First-principles data

[r2SCAN] CaSc8SiS10 (P1): B_0 = 73 GPa
[r2SCAN] triclinic cupric tungstate (P-1, no. 2): maximum atomic magnetic moment μ_max = 0.68 μ_B, volume magnetization μ_0M = 0.00 T, E(lowest non-FM order) − E(FM) = -15 meV per magnetic atom [experiment: ordered moment 0.67 μB (triclinic cuproscheelite, for Cu)]
[r2SCAN] Cu3Nb4O12 (Im-3): E_f = -2.27 eV atom⁻¹
[r2SCAN] MgCdHf2N4 (P2/c, no. 13): calculated energy band gap = 1.73 eV